compound & space group & system & theory & remark & result & lab value \\
\hline
BaSrNiO$_4$ & Cmcm, orthorhombic & - & PET-OMat-S (machine-learned potential) & - & bulk modulus B$_0$ 88 GPa & - \\
Cs$_2$P$_3$ & Fmmm, orthorhombic & - & HSE06 & - & formation energy from the elements -0.51 eV/atom & - \\
MgAgSe2O6 & C2/m & - & AM05 & - & DOS within ~0.4 eV of E$_F$ 0.221 states/eV per atom & - \\
chalcopyrite AgAlS$_2$ & - & oxygen-for-sulfur substitution, 1 in 16 & MS0 & - & calculated largest spacing between adjacent energy levels near the Fermi level 2.308 eV; calculated energy of the lowest unoccupied state relative to the highest occupied state 2.308 eV & undoped AgAlS2 (I-42d): band gap 3.13 eV (single crystal, room-temperature gap) \\
Nb3MoCo3 & P6mm & - & RPA@r²SCAN & - & formation energy referenced to the P6/mmm phases of Mo$_4$Co$_3$ and Nb$_4$Co$_3$ -41.63 meV/atom & - \\
CdZn$_5$S$_6$ & Cm, monoclinic & neutral vacant sulfur site (site 4 of 6), 48-atom cell & HSE06 & - & calculated largest spacing between adjacent energy levels near the Fermi level 2.954 eV; calculated energy of the lowest unoccupied state relative to the highest occupied state 2.954 eV & - \\
Ti$_2$Ni & Fd$\bar{3}$m, cubic & niobium-for-nickel substitution, 1 in 8 & PBEsol & - & DOS within ~0.4 eV of E$_F$ 1.256 states/eV per atom & - \\
α-SnS & - & iridium-for-tin substitution, 1 in 16 & PBEsol & - & substitution energy 2.27 eV & - \\
Mn$_5$Os & P1, triclinic & - & r²SCAN & - & lattice constant a 2.562 Å; lattice parameter b 4.751 Å; c lattice constant 5.882 Å; calculated density 11.58 g cm⁻³; average distance between Os and its 12 nearest neighbours 2.541 Å & - \\
Mg$_4$As$_3$ & I$\bar{4}$3d, cubic & silver-for-magnesium substitution, 1 in 16 & r²SCAN+rVV10 & - & DOS within ~0.4 eV of E$_F$ 0.081 states/eV per atom & - \\
InGa$_4$As$_5$ & Cm, monoclinic & - & r²SCAN & - & lattice constant a 7.044 Å; lattice parameter b 4.067 Å; c lattice constant 16.82 Å & - \\
Ag$_3$GaBi$_3$S$_8$ & R$\bar{3}$m, rhombohedral & neutral oxygen at an interstitial site, 30-atom cell, from the pure elements & HSE06 & doubtful: it includes the strain energy of another functional's geometry & energy of formation -0.48 eV & - \\
LiTaO$_3$ & P$\bar{1}$, triclinic & sulfur-for-oxygen substitution (site 2 of 3), 1 in 18 & HSE06 & - & lattice constant a 5.092 Å; lattice parameter b 5.194 Å; c lattice constant 5.443 Å; average distance from the dopant site to its 3 nearest neighbors 2.408 Å; change in cell volume per atom 3.284 % & - \\
InGaTe3 & P21/c & Sn substituting for Ga, 1 in 8 & r²SCAN & - & lattice constant a 7.538 Å; lattice parameter b 8.198 Å; c lattice constant 13.55 Å; average distance from the dopant site to its 4 nearest neighbors 2.894 Å; change in cell volume per atom 0.713 % & - \\
BaPd2Ga & Pmmn & (100) surface, 8.7 Å film & HSE06 & doubtful: it includes the strain energy of another functional's geometry & E$_{surf}$ 0.81 J/m² & - \\
Ni$_2$In$_3$ & P$\bar{3}$m1, trigonal & vanadium-for-nickel substitution, 1 in 12 & r²SCAN & - & substitution energy 1.25 eV & - \\
Ba2YInAg2S2Se4 & C2/m & - & MS0 & - & directionally averaged hole effective mass (harmonic mean) 0.569 mₑ & - \\
WP$_4$ & C2/c, monoclinic & (0 0 1) surface plane, 10.9 Å film & HSE06 & - & DOS within ~0.2 eV of E$_F$ 0.216 states/eV per atom & - \\
NiTa$_2$F$_{12}$ & P$\bar{1}$, triclinic & atomically thin sheet, 1 layer & HSE06 & - & calculated bandgap 6.37 eV & - \\
TiPdZnAl & F$\bar{4}$3m, cubic & - & PBEsol & - & softest optical mode frequency at q = 0 (negative if unstable) 121.5 cm-1 & - \\
Cd4Zn3S7 & Imm2 & As substituting for S (site 4 of 7), 1 in 14 & r²SCAN & - & lattice constant a 4.006 Å; lattice parameter b 3.943 Å; c lattice constant 40.65 Å; average distance from the dopant site to its 4 nearest neighbors 2.501 Å; change in cell volume per atom 0.851 % & - \\
AuPS$_2$ & Pm, monoclinic & atomically thin sheet, 3 layers & MS-PBEl & doubtful & electron affinity χ 3.68 eV & - \\
TiCoGa$_2$ & - & (001) thin film, about 9 Å thick (on the ordered crystal's own axes), with Si for the outermost Ga & LDA & - & WF 4.66 eV & - \\
Y$_4$AgAl$_3$ & P4/mmm, tetragonal & (1 1 0) surface plane, 10.0 Å film & HSE06 & doubtful: it includes the strain energy of another functional's geometry & E$_{surf}$ 1.13 J/m² & - \\